DFT (r2SCAN) run on Mg1 O4 Y2 (P21/m) finished: calculated least direct gap = 4.38 eV
DFT (r2SCAN) run on Ba2 Ga1 Se3 (C2) finished: calculated least direct gap = 2.34 eV
DFT (r2SCAN) run on Hf2 Mg1 N5 Ta1 (P1), spin polarisation off finished: calculated least direct gap = 1.67 eV
r2SCAN+U run on Mn3TiO6 (P31m) finished: calculated least direct gap = 0.68 eV
r2SCAN+U+rVV10 run on orthorhombic molybdenum hexafluoride, spin polarisation off finished: calculated least direct gap = 4.56 eV
hybrid DFT (HSE06) run on ScBO3 (Cmcm) finished: calculated least direct gap = 5.75 eV
DFT (r2SCAN) run on O5 W3 (C2/m) finished: calculated least direct gap = 0.72 eV
r2SCAN+rVV10 run on TcCCl7 (P-1) finished: calculated least direct gap = 1.67 eV
hybrid DFT (HSE06) run on Bi4 Ir1 O9 (R-3c) finished: calculated least direct gap = 1.34 eV
hybrid DFT (HSE06) run on ordered Mg0.25Cd0.75S (I-42m) finished: calculated least direct gap = 2.66 eV
DFT (r2SCAN) run on Be2 Mg3 N4 O1 Si1 (P3m1) finished: calculated least direct gap = 4.93 eV
hybrid DFT (HSE06) run on magnesium silicon nitride (R-3m) finished: calculated least direct gap = 6.72 eV; vs measured: MgSiN2 (Pna21): smallest direct gap = 6.35 eV (film, optical transmittance)
hybrid DFT (HSE06) run on O4 Rh1 Zn2 (Imma) finished: calculated least direct gap = 1.00 eV
r2SCANh run on CaMgBe4P4 (P-3m1) finished: calculated least direct gap = 2.41 eV, density = 2.47 g/cm³, energy above competing phases = 3 meV/atom
hybrid DFT (HSE06) run on Ba1 F2 Mo1 O3 (P-1) finished: calculated least direct gap = 5.57 eV, density = 4.63 g/cm³, energy above competing phases = 24 meV/atom
hybrid DFT (HSE06) run on rhombohedral aluminum fluoride finished: calculated least direct gap = 10.51 eV; vs measured: band gap = 11.0 eV (approximate value)
hybrid DFT (HSE06) run on C1 O8 Se2 Zr6 (P-3m1) finished: calculated least direct gap = 1.54 eV, calculated band gap with spin-orbit coupling = 1.21 eV
r2SCAN+U+rVV10 run on As1 In1 Mn1 O5 (Cc) finished: calculated least direct gap = 1.17 eV
r2SCAN+rVV10 run on mercury sulfide (C2/c) finished: calculated least direct gap = 1.84 eV; vs measured: HgS (cinnabar (alpha), P3121): band gap = 2.1 eV (direct)
hybrid DFT (HSE06) run on Cu1 La4 O11 Ti2 (P4/mmm) finished: calculated least direct gap = 2.92 eV, density = 5.70 g/cm³, energy above competing phases = 159 meV/atom
hybrid DFT (HSE06) run on Al1 La1 O6 Sr1 Ti1 (R3) finished: calculated least direct gap = 4.67 eV, calculated band gap with spin-orbit coupling = 4.61 eV
DFT (r2SCAN) run on Ga2 O5 Ru1 (P-1) finished: calculated least direct gap = 0.69 eV
hybrid DFT (HSE06) run on F6 Hg2 O1 Si1 (Fd-3m) finished: calculated least direct gap = 3.22 eV, calculated band gap with spin-orbit coupling = 2.71 eV
r2SCANh run on Cs6 Mg1 Sn6 Tl6 (R-3) finished: calculated least direct gap = 1.50 eV, calculated band gap with spin-orbit coupling = 1.32 eV, density = 5.79 g/cm³, energy above competing phases = 16 meV/atom
hybrid DFT (HSE06) run on Ag1 F6 Mg2 (C2/m) finished: calculated least direct gap = 2.76 eV
r2SCAN+rVV10 run on Al2 Co1 Se4 (Pna21) finished: calculated least direct gap = 1.54 eV
hybrid DFT (HSE06) run on Be3 Li4 O5 (C2) finished: calculated least direct gap = 7.69 eV
hybrid DFT (HSE06) run on Cs9(CN)2I7 (P2/m) finished: calculated least direct gap = 4.97 eV
DFT (r2SCAN) run on Al10 Na7 Ni3 O24 (Amm2) finished: calculated least direct gap = 0.85 eV
DFT (r2SCAN) run on Mo1 N4 Sr1 Zn2 (I-42d) finished: calculated least direct gap = 1.49 eV
hybrid DFT (HSE06) run on B1 F1 Mg1 O2 (Pbca) finished: calculated least direct gap = 9.08 eV
hybrid DFT (HSE06) run on N4 Nb1 Sc1 Zn2 (Pm) finished: calculated least direct gap = 2.59 eV, calculated band gap with spin-orbit coupling = 2.40 eV